Pd3Pb2As (Cmc21): theory against experiment

Volume
- calculated, r2SCAN: 20.15 Å³/atom
- lab: 19.69 Å³/atom (diffraction)